Simulation summary

crystal	symmetry	case	method	remark	theoretical smallest valence-to-conduction band gap at the same k-point [eV]	experiment
InGaO3	R3c	-	DFT-HSE06	-	3.461	InGaO3 (β-Ga2O3 type, C2/m): band gap = 3.3 eV (approximate)
CdPTe3	C2/m	under uniaxial strain of -2.25% in the [100] direction	DFT (LDA)	doubtful: the gap is so narrow that the bands may be crossed or inverted	0.362	-
GeSi9	R3m	-	DFT-r2SCAN	-	1.753	-
HfSSe	P2_1/m	+1.6% strain along the [001] axis, no transverse cell relaxation	GW (G0W0@PBE)	-	1.522	-
InGa3O6	Cm	at a pressure of 4.5 GPa	DFT-r2SCAN	-	2.629	In0.5Ga1.5O3 (alloy, monoclinic beta-Ga2O3 type (dominant), C2/m): band gap = 4.55 eV (film)
SrHgPBr	Pmm2	+2% uniaxial strain along [010], other dimensions held	HSE06@PBE	-	1.473	-
GaBP2	P3m1	-	HSE03	-	1.539	-
pyrochlore Y2Hf2O7	Fd-3m	under uniaxial strain of +2% in the [001] direction	DFT-PBE	-	3.137	-
GeBi2Te4	R-3m	at a pressure of 8 GPa	rVV10	-	0.288	GeBi2Te4 (R-3m) at ambient pressure: band gap = 0.2 eV (0 K)
MgZn5O6	P-3m1	under uniaxial strain of -3% in the [11-20] direction	PBEsol0	-	3.418	-
Pt3TeSSe4	-	sheet, uniaxially strained by +0.8% along a shortest lattice vector	HSE06@PBE	-	1.681	-
WMo3S8	Pmm2	(010)-plane biaxial strain: -1%	HSE06@PBE	-	1.926	-
La3ReO8	Cmcm	+3.38% shear deformation between [010] and [100]	rSCAN	-	2.021	-
Hf2GeSiO8	I-4	(100)-plane biaxial strain: +2%	HSE06@PBE	-	6.308	-
ZnSiN2	P3m1	-	DFT-PBEsol	-	0.719	-
CaCO3	Pnma	(001)-plane biaxial strain: +0.8%	HSE06@PBE	-	7.056	-
Sr2BiTaO6	Pmm2	in the unit cell of Ba2BiTaO6	DFT-HSE06	-	3.125	-
Li6NBr3	I4/m	I4/m symmetry prior to optimization	HSE06@PBE	-	3.502	-
HfZrO4	P-4m2	+3% biaxial strain in the (001) plane, other dimensions held	HSE06@PBE	-	5.888	-
MoSSe	P6_3mc	(0001)-plane biaxial strain: +0.8%	rev-vdW-DF2	-	1.450	-
Sc2GaAlO6	P-6m2	-	DFT-HSE06	-	5.383	-
Zn3In2S6	P3m1	(0001)-plane biaxial strain: +1.2%	PBE+D3	-	0.285	unstrained Zn3In2S6 (P3m1): band gap = 2.8 eV (optical absorption)
BN	P-6m2	(0001)-plane biaxial strain: +2%	rev-vdW-DF2	-	4.241	BN (hexagonal (layered), P63/mmc): smallest direct gap = 6.42 eV (film, 300 K, photocurrent excitation spectroscopy)
HfZr2SnO8	Amm2	-	HSE06@PBE	-	4.650	-